Task: estimate the r2SCAN-L result for delta-tantalum nitride.
Answer: lattice constant a 4.414 Å
In experiments on it, a = 4.33 Å (powder).